Ga3BP3Sb (space group Amm2, no. 38) was studied in GGA-PBEsol, where its average volume per atom equals 20 Å3/atom.

Pt3IrSi2 (space group P-4m2, no. 115) was studied in GGA-PBEsol, where its formation energy from the elements equals -0.8 eV atom⁻¹.

Within r2SCAN meta-GGA, orthorhombic BaSi2 (space group Pnma) (remark: doubtful) is found to have a mean high-frequency relative permittivity of 10.32 and a mean long-wavelength refractive index of 3.213.

Zn3InO4 (space group I-42m, no. 121) was studied in r²SCAN+rVV10, where its density of electronic states g(E) within roughly 0.2 eV on either side of the Fermi level equals 0.131 states/eV per atom.

Within GGA-PBEsol, WTi2Pt (space group P4/mmm, no. 123) is found to have a density of electronic states g(E) within roughly 0.2 eV on either side of the Fermi level of 0.616 states/eV per atom, a ⟨vF⟩ of 3.976 10⁵ m/s, a G_VRH of 87.51 GPa, a VRH-averaged elastic modulus E of 231.5 GPa, a stiffness matrix element C11 of 321.6 GPa and a stiffness matrix element C12 of 157.6 GPa.

Within vdW-DF3-opt2, YTaN2O (space group Pmc2_1, no. 26) is found to have a calculated Eg of 1.3 eV. In the lab, YTaN2O (alloy, Pnma) shows a band gap of 2.1 eV (diffuse reflectance).

MoSi2-type Au2Al (ε_biax = -0.5% in the (001) plane) was studied in DFT-LDA, where its density of electronic states g(E) within roughly 0.2 eV on either side of the Fermi level equals 0.226 states/eV per atom, its ⟨vF⟩ equals 11.87 10⁵ m/s, its strain energy Es equals 0.415 meV atom⁻¹ and its average in-plane normal stress (+ tensile, − compressive) equals -0.793 GPa.

CsRb2KH4 (space group Cmmm) was studied in rev-vdW-DF2, where its average volume per atom equals 25 Å3/atom.